Calculated properties

We ran TPSS on ω-Ti (-0.5% [0001] uniaxial strain) and found that its atomic volume is 16.6 A^3/atom. Measurements on unstrained Ti (P63/mmc) find a volume of 17.66 Å³/atom (diffraction).
We ran DFT-PBEsol on Co2Ag3Al2 in C2/m and found that its atomic volume is 14.0 A^3/atom.